formula, space group, system, observed, theory, calculated energy band gap [eV]
(11-20)-oriented rhombohedral ordered PbS₀.₅Se₀.₅ surface, No. 166, 4.3 Å thick film, "bulk PbS0.5Se0.5 (alloy, Fm-3m): band gap = 0.33 eV (300 K)", PBE, 1.68